Computed values

Calculations on Pt2CdAl (space group P4/mmm) with MACE-MPA-0 (machine-learned potential) yield a volume of 16.1 Å³ per atom.
Calculations on trigonal Hf1 S3 Se1 V1 (space group P3m1, no. 156) with SCAN+rVV10 yield a volume of 20.8 Å³ per atom.
With DFT-r2SCAN, we obtain for scheelite ScVO₄ (-2% biaxial strain in the (110) plane) a volume of 10.2 Å³ per atom. When unstrained ScVO4 (I41/amd) is measured, the volume is 11.79 Å³/atom (296 K, diffraction).
With DFT-PBEsol, we obtain for tetragonal Ni1 Pt1 Rh1 W1 (space group I4̄m2, no. 119) a volume of 13.5 Å³ per atom.